O₂Te (space group P2₁2₁2₁, #19) | a learned potential, harmonic, on a structure that the potential relaxed and DFT didn't | wavenumber of the lowest-lying q = 0 optical phonon computed with an ML potential (negative for an unstable mode): 40 cm-1 | maximum phonon frequency at Γ from a machine-learned interatomic potential (no NAC): 800 cm-1 | lowest cell-doubling zone-boundary phonon frequency (MLIP, imaginary modes shown as negative): -11 cm-1 | MLIP minimum phonon frequency ω_min (negative if imaginary, otherwise 0): -11 cm-1 | highest phonon frequency from a machine-learned interatomic potential: 842 cm-1; vs experimental value: O2Te (alpha-O2Te tetragonal, P41212): highest zone-centre phonon 784 cm⁻¹ (single crystal, polarized Raman)
Se₃Si₂ (space group C2/m, #12) | PET-MAD, harmonic, on a structure that the potential relaxed and DFT didn't | wavenumber of the lowest-lying q = 0 optical phonon computed with an ML potential (negative for an unstable mode): 40 cm-1 | maximum phonon frequency at Γ from a machine-learned interatomic potential (no NAC): 519 cm-1 | lowest cell-doubling zone-boundary phonon frequency (MLIP, imaginary modes shown as negative): 17 cm-1 | MLIP minimum phonon frequency ω_min (negative if imaginary, otherwise 0): 0 cm-1 | highest phonon frequency from a machine-learned interatomic potential: 519 cm-1 | first moment of the normalised phonon DOS from a machine-learned potential: 224 cm-1
Cu₂O₄Zn₃ (space group Pca2₁, #29) | PET-MAD, harmonic, on a structure that the potential relaxed and DFT didn't | wavenumber of the lowest-lying q = 0 optical phonon computed with an ML potential (negative for an unstable mode): 21 cm-1 | maximum phonon frequency at Γ from a machine-learned interatomic potential (no NAC): 697 cm-1 | lowest cell-doubling zone-boundary phonon frequency (MLIP, imaginary modes shown as negative): 9 cm-1 | MLIP minimum phonon frequency ω_min (negative if imaginary, otherwise 0): 0 cm-1 | highest phonon frequency from a machine-learned interatomic potential: 697 cm-1 | first moment of the normalised phonon DOS from a machine-learned potential: 300 cm-1
NiPtS₂ (space group Pmna, #53) | PET-MAD, harmonic, on a structure that the potential relaxed and DFT didn't | wavenumber of the lowest-lying q = 0 optical phonon computed with an ML potential (negative for an unstable mode): 51 cm-1 | maximum phonon frequency at Γ from a machine-learned interatomic potential (no NAC): 458 cm-1 | lowest cell-doubling zone-boundary phonon frequency (MLIP, imaginary modes shown as negative): 34 cm-1 | MLIP minimum phonon frequency ω_min (negative if imaginary, otherwise 0): 0 cm-1 | highest phonon frequency from a machine-learned interatomic potential: 458 cm-1 | first moment of the normalised phonon DOS from a machine-learned potential: 250 cm-1
InIrO (space group R-3) | PET-MAD, harmonic, on a structure that the potential relaxed and DFT didn't | wavenumber of the lowest-lying q = 0 optical phonon computed with an ML potential (negative for an unstable mode): 8 cm-1 | maximum phonon frequency at Γ from a machine-learned interatomic potential (no NAC): 619 cm-1 | lowest cell-doubling zone-boundary phonon frequency (MLIP, imaginary modes shown as negative): 4 cm-1 | MLIP minimum phonon frequency ω_min (negative if imaginary, otherwise 0): 0 cm-1 | highest phonon frequency from a machine-learned interatomic potential: 619 cm-1 | first moment of the normalised phonon DOS from a machine-learned potential: 232 cm-1
O₄Ru₂Sr (space group I4₁/amd, #141) | PET-MAD, harmonic, on a structure that the potential relaxed and DFT didn't | wavenumber of the lowest-lying q = 0 optical phonon computed with an ML potential (negative for an unstable mode): 107 cm-1 | maximum phonon frequency at Γ from a machine-learned interatomic potential (no NAC): 626 cm-1 | lowest cell-doubling zone-boundary phonon frequency (MLIP, imaginary modes shown as negative): 60 cm-1 | MLIP minimum phonon frequency ω_min (negative if imaginary, otherwise 0): 0 cm-1 | highest phonon frequency from a machine-learned interatomic potential: 627 cm-1 | first moment of the normalised phonon DOS from a machine-learned potential: 321 cm-1
PdIn2Se4 (space group P21/c) | PET-MAD, harmonic, on a structure that the potential relaxed and DFT didn't | wavenumber of the lowest-lying q = 0 optical phonon computed with an ML potential (negative for an unstable mode): 25 cm-1 | maximum phonon frequency at Γ from a machine-learned interatomic potential (no NAC): 246 cm-1 | lowest cell-doubling zone-boundary phonon frequency (MLIP, imaginary modes shown as negative): 10 cm-1 | MLIP minimum phonon frequency ω_min (negative if imaginary, otherwise 0): 0 cm-1 | highest phonon frequency from a machine-learned interatomic potential: 246 cm-1 | first moment of the normalised phonon DOS from a machine-learned potential: 138 cm-1
InNbF8 (space group P21212) | PET-MAD, harmonic, on a structure that the potential relaxed and DFT didn't | wavenumber of the lowest-lying q = 0 optical phonon computed with an ML potential (negative for an unstable mode): 34 cm-1 | maximum phonon frequency at Γ from a machine-learned interatomic potential (no NAC): 713 cm-1 | lowest cell-doubling zone-boundary phonon frequency (MLIP, imaginary modes shown as negative): 18 cm-1 | highest phonon frequency from a machine-learned interatomic potential: 719 cm-1
BaSb₂V₂ (space group P-1, #2) | PET-OMat, harmonic, on a structure that the potential relaxed and DFT didn't | wavenumber of the lowest-lying q = 0 optical phonon computed with an ML potential (negative for an unstable mode): 6 cm-1 | maximum phonon frequency at Γ from a machine-learned interatomic potential (no NAC): 299 cm-1 | lowest cell-doubling zone-boundary phonon frequency (MLIP, imaginary modes shown as negative): 3 cm-1 | MLIP minimum phonon frequency ω_min (negative if imaginary, otherwise 0): 0 cm-1 | highest phonon frequency from a machine-learned interatomic potential: 303 cm-1 | first moment of the normalised phonon DOS from a machine-learned potential: 142 cm-1
Rh2OS2 (space group P3221) | PET-MAD, harmonic, on a structure that the potential relaxed and DFT didn't | wavenumber of the lowest-lying q = 0 optical phonon computed with an ML potential (negative for an unstable mode): 157 cm-1 | maximum phonon frequency at Γ from a machine-learned interatomic potential (no NAC): 652 cm-1 | lowest cell-doubling zone-boundary phonon frequency (MLIP, imaginary modes shown as negative): 92 cm-1 | MLIP minimum phonon frequency ω_min (negative if imaginary, otherwise 0): 0 cm-1 | highest phonon frequency from a machine-learned interatomic potential: 679 cm-1 | first moment of the normalised phonon DOS from a machine-learned potential: 321 cm-1
TaPd2Ge3 (space group Pmc21) | PET-MAD, harmonic, on a structure that the potential relaxed and DFT didn't | wavenumber of the lowest-lying q = 0 optical phonon computed with an ML potential (negative for an unstable mode): 81 cm-1 | maximum phonon frequency at Γ from a machine-learned interatomic potential (no NAC): 250 cm-1 | lowest cell-doubling zone-boundary phonon frequency (MLIP, imaginary modes shown as negative): 43 cm-1 | MLIP minimum phonon frequency ω_min (negative if imaginary, otherwise 0): 0 cm-1 | highest phonon frequency from a machine-learned interatomic potential: 260 cm-1 | first moment of the normalised phonon DOS from a machine-learned potential: 155 cm-1
Al₂BaO₅Pd (space group Cmcm, #63) | PET-MAD, harmonic, on a structure that the potential relaxed and DFT didn't | wavenumber of the lowest-lying q = 0 optical phonon computed with an ML potential (negative for an unstable mode): 47 cm-1 | maximum phonon frequency at Γ from a machine-learned interatomic potential (no NAC): 855 cm-1 | lowest cell-doubling zone-boundary phonon frequency (MLIP, imaginary modes shown as negative): 28 cm-1 | MLIP minimum phonon frequency ω_min (negative if imaginary, otherwise 0): 0 cm-1 | highest phonon frequency from a machine-learned interatomic potential: 864 cm-1 | first moment of the normalised phonon DOS from a machine-learned potential: 391 cm-1
CuInTe₄Zr (space group P3m1, #156) | PET-MAD, harmonic, on a structure that the potential relaxed and DFT didn't | wavenumber of the lowest-lying q = 0 optical phonon computed with an ML potential (negative for an unstable mode): 22 cm-1 | maximum phonon frequency at Γ from a machine-learned interatomic potential (no NAC): 208 cm-1 | lowest cell-doubling zone-boundary phonon frequency (MLIP, imaginary modes shown as negative): 9 cm-1 | MLIP minimum phonon frequency ω_min (negative if imaginary, otherwise 0): 0 cm-1 | highest phonon frequency from a machine-learned interatomic potential: 208 cm-1 | first moment of the normalised phonon DOS from a machine-learned potential: 116 cm-1
N₅Na₃Si₃ (space group Cm, #8) | a learned potential, harmonic, on a structure that the potential relaxed and DFT didn't | wavenumber of the lowest-lying q = 0 optical phonon computed with an ML potential (negative for an unstable mode): 50 cm-1 | maximum phonon frequency at Γ from a machine-learned interatomic potential (no NAC): 1109 cm-1 | lowest cell-doubling zone-boundary phonon frequency (MLIP, imaginary modes shown as negative): 25 cm-1 | MLIP minimum phonon frequency ω_min (negative if imaginary, otherwise 0): 0 cm-1 | highest phonon frequency from a machine-learned interatomic potential: 1147 cm-1 | first moment of the normalised phonon DOS from a machine-learned potential: 475 cm-1
Ga2RuOS2 (space group Pc) | PET-MAD, harmonic, on a structure that the potential relaxed and DFT didn't | wavenumber of the lowest-lying q = 0 optical phonon computed with an ML potential (negative for an unstable mode): 10 cm-1 | maximum phonon frequency at Γ from a machine-learned interatomic potential (no NAC): 697 cm-1 | lowest cell-doubling zone-boundary phonon frequency (MLIP, imaginary modes shown as negative): 6 cm-1 | MLIP minimum phonon frequency ω_min (negative if imaginary, otherwise 0): 0 cm-1 | highest phonon frequency from a machine-learned interatomic potential: 697 cm-1 | first moment of the normalised phonon DOS from a machine-learned potential: 254 cm-1
BeCdO₂ (space group Pca2₁, #29) | PET-MAD, harmonic, on a structure that the potential relaxed and DFT didn't | wavenumber of the lowest-lying q = 0 optical phonon computed with an ML potential (negative for an unstable mode): 27 cm-1 | maximum phonon frequency at Γ from a machine-learned interatomic potential (no NAC): 996 cm-1 | lowest cell-doubling zone-boundary phonon frequency (MLIP, imaginary modes shown as negative): 14 cm-1 | MLIP minimum phonon frequency ω_min (negative if imaginary, otherwise 0): 0 cm-1 | highest phonon frequency from a machine-learned interatomic potential: 1012 cm-1 | first moment of the normalised phonon DOS from a machine-learned potential: 420 cm-1